First-principles data

NaLiBeF4 (space group Pnma) by r2SCAN → calculated density 2.54 g/cc, decomposition energy (negative if stable) -1 meV per atom, E_coh per atom 4.72 eV atom⁻¹
GaCd2KTe4 (space group I-42m) by HSE06+D3 → calculated Eg^dir 0.70 eV, calculated band gap with SOC 0.54 eV, calculated density 5.43 g/cc, decomposition energy (negative if stable) 102 meV per atom
V3Mg2Pb2AgO12 (space group I4_1/acd) by r²SCAN+U → atomic volume 13.0 Å³ per atom
Cu5Ca3O8 (space group P4/mmm) by r²SCAN+U → calculated density 4.98 g/cc
GeSi3C4 (space group Pmc21), (100) surface by r2SCAN → surface energy per unit area 2.69 J/m^2
AlCu4Li2Si (space group P4/mmm) by r2SCAN → bulk modulus 106 GPa
ordered Ga1.5Al0.5O3 (space group R-3) by HSE06 → calculated Eg^dir 5.12 eV; vs experimental value: Ga1.5Al0.5O3 (alloy, monoclinic beta, C2/m): band gap = 5.15 eV (film, XPS energy loss onset)
Al3ZnPd4 (space group R3) by r²SCAN, for the best-conducting or the mean polarisation (remark: above a zero of ε1 at 2.55 eV that is too damped to count) → lowest plasmon resonance energy (max-conductivity or avg. polarization) 17.91 eV